Simulation summary

MAX-phase Ti2GaN, uniaxial ε_[0001] = +2.25%, ε_⊥ = 0 / TASK / density of states N(E) averaged over approximately E_F ± 0.2 eV 0.373 states/eV per atom
Sc4PdPt2Ga (R-3m), -1.5% uniaxial strain along [0001] / PBEsol / density of states N(E) averaged over approximately E_F ± 0.2 eV 0.615 states/eV per atom / strain energy 2.088 meV per atom / axial stress under uniaxial loading (tensile positive) -2.472 GPa
LuZrSi2 (Amm2) / MS-B86bl / density of states N(E) averaged over approximately E_F ± 0.2 eV 0.406 states/eV per atom / mean Fermi velocity ⟨v_F⟩ 4.142 10⁵ m/s
MnB2 (No. 59) / r2SCAN / density of states N(E) averaged over approximately E_F ± 0.2 eV 0.202 states/eV per atom / near-E_F spin polarization -20.57 % / largest on-site spin moment 1.030 Bohr magnetons [experiment: MnB2 (P6/mmm): ordered moment 2.6 μB (powder, for Mn, neutron diffraction)]
LaNiRuGe2 (No. 119) / r2SCAN / density of states N(E) averaged over approximately E_F ± 0.2 eV 0.522 states/eV per atom / arithmetic mean of the Voigt and Reuss shear moduli 65.20 GPa / modulus of elasticity (Hill average) 164.9 GPa / elastic stiffness coefficient c11 206.1 GPa / elastic stiffness coefficient c12 83.14 GPa / elastic stiffness coefficient c13 88.98 GPa
Cr3B4 (No. 71), at p = 12 GPa / r2SCAN-L / density of states N(E) averaged over approximately E_F ± 0.2 eV 0.618 states/eV per atom
NbO (No. 221), uniaxial [111] strain of +1.5% / HSE06 / density of states N(E) averaged over approximately E_F ± 0.2 eV 0.235 states/eV per atom
CsCl-type TiCo / LDA / density of states N(E) averaged over approximately E_F ± 0.2 eV 1.468 states/eV per atom / mean Fermi velocity ⟨v_F⟩ 2.986 10⁵ m/s / largest on-site spin moment 0.000 Bohr magnetons
MoSn4C5 (No. 156) / r2SCAN / density of states N(E) averaged over approximately E_F ± 0.2 eV 0.254 states/eV per atom
K2FeRuO6 (R3m), -1% uniaxial strain along [0001] / OFR2 / density of states N(E) averaged over approximately E_F ± 0.2 eV 0.270 states/eV per atom / near-E_F spin polarization -11.76 % / largest on-site spin moment 1.356 Bohr magnetons
InGaTe3 (No. 160) / r2SCAN+D3(BJ) / density of states N(E) averaged over approximately E_F ± 0.2 eV 0.281 states/eV per atom
CSi4 (I41/amd) / LDA / density of states N(E) averaged over approximately E_F ± 0.2 eV 0.103 states/eV per atom
Ta7Ge (No. 200), keeping the V7Ge lattice / MS-PBEl / density of states N(E) averaged over approximately E_F ± 0.2 eV 0.756 states/eV per atom
Hf4N3 (No. 12), -3% (001) biaxial strain, out-of-plane dimension fixed / r2SCAN / density of states N(E) averaged over approximately E_F ± 0.2 eV 0.330 states/eV per atom / strain energy 43.40 meV per atom / mean in-plane stress σ_∥ (positive = tensile) -18.75 GPa
TiRuCu (No. 107) / r2SCAN+rVV10 / density of states N(E) averaged over approximately E_F ± 0.2 eV 0.845 states/eV per atom / mean Fermi velocity ⟨v_F⟩ 2.514 10⁵ m/s
ZnGa2GeO6 (No. 187) / LDA / density of states N(E) averaged over approximately E_F ± 0.2 eV 0.069 states/eV per atom
B2 NiAl / r2SCAN / density of states N(E) averaged over approximately E_F ± 0.2 eV 0.404 states/eV per atom / mean Fermi velocity ⟨v_F⟩ 7.499 10⁵ m/s / arithmetic mean of the Voigt and Reuss shear moduli 84.19 GPa / modulus of elasticity (Hill average) 219.2 GPa / energy relative to the CuPt-type phase -275.1 meV per atom / polycrystalline transverse sound velocity 3.724 km s⁻¹ [experiment: shear modulus 71.5 GPa (polycrystal, 295 K), Young's modulus 184 GPa (single crystal, aggregate average of measured single-crystal constants)]
Co3Pt2PdNi2 (No. 47) / LDA / density of states N(E) averaged over approximately E_F ± 0.2 eV 1.251 states/eV per atom / near-E_F spin polarization -68.88 % / largest on-site spin moment 1.900 Bohr magnetons
Sc4ZrAg (No. 123), biaxially strained by +1.6% in the (001) plane / PBEsol / density of states N(E) averaged over approximately E_F ± 0.2 eV 1.478 states/eV per atom / strain energy 2.428 meV per atom / mean in-plane stress σ_∥ (positive = tensile) 1.190 GPa
CaMnPH (P63mc) / AM05 (remark: not the ground state) / density of states N(E) averaged over approximately E_F ± 0.2 eV 0.509 states/eV per atom / near-E_F spin polarization 2.21 % / largest on-site spin moment 2.535 Bohr magnetons
CuAlOSe (P4/nmm), at 1 GPa / r2SCAN+rVV10 / density of states N(E) averaged over approximately E_F ± 0.2 eV 0.196 states/eV per atom
Cu8AgAu (P2/m), on the lattice of Pt8AgAu / HSE06 / density of states N(E) averaged over approximately E_F ± 0.2 eV 0.241 states/eV per atom
Al3Ga (Pm-3m) / vdW-DF3-opt1 (remark: doubtful) / density of states N(E) averaged over approximately E_F ± 0.2 eV 0.394 states/eV per atom
ZrVCu2Ge4 (P4mm) / SOGGA / density of states N(E) averaged over approximately E_F ± 0.2 eV 0.286 states/eV per atom
ScPd3B (No. 221), keeping the LaPd3B lattice / r2SCAN / density of states N(E) averaged over approximately E_F ± 0.2 eV 0.719 states/eV per atom / arithmetic mean of the Voigt and Reuss shear moduli 10.06 GPa / modulus of elasticity (Hill average) 29.02 GPa / elastic stiffness coefficient c11 142.1 GPa / elastic stiffness coefficient c12 54.22 GPa / elastic stiffness coefficient c44 1.14 GPa
Co4ZnGa3 (No. 123) / HSE06 / density of states N(E) averaged over approximately E_F ± 0.2 eV 0.191 states/eV per atom / arithmetic mean of the Voigt and Reuss shear moduli 109.3 GPa / modulus of elasticity (Hill average) 276.1 GPa / elastic stiffness coefficient c11 312.5 GPa / elastic stiffness coefficient c12 137.9 GPa / elastic stiffness coefficient c13 134.0 GPa
UCo2In (No. 225) / LDA / density of states N(E) averaged over approximately E_F ± 0.2 eV 1.629 states/eV per atom / mean Fermi velocity ⟨v_F⟩ 1.854 10⁵ m/s / near-E_F spin polarization 7.22 % / largest on-site spin moment 0.494 Bohr magnetons
Cu2RhCo4Ni (No. 123), keeping the Ir2RhCo4Ni lattice / PBEsol / density of states N(E) averaged over approximately E_F ± 0.2 eV 1.514 states/eV per atom / near-E_F spin polarization -74.87 % / largest on-site spin moment 1.711 Bohr magnetons / local orbital moment on the most magnetic species 0.109 Bohr magnetons
NiH3 (No. 221) / rMS-RPBEl / density of states N(E) averaged over approximately E_F ± 0.2 eV 0.221 states/eV per atom / mean Fermi velocity ⟨v_F⟩ 5.986 10⁵ m/s
SnGePb4 (No. 8) / LDA / density of states N(E) averaged over approximately E_F ± 0.2 eV 0.233 states/eV per atom
IrO2 (No. 136), [100]–[001] shear strain: +1.12% / PBEsol / density of states N(E) averaged over approximately E_F ± 0.2 eV 0.468 states/eV per atom / strain energy 0.462 meV per atom / shearing stress (τ) 1.257 GPa
Cu2HgPbS3Se (No. 8) / LDA / density of states N(E) averaged over approximately E_F ± 0.2 eV 0.271 states/eV per atom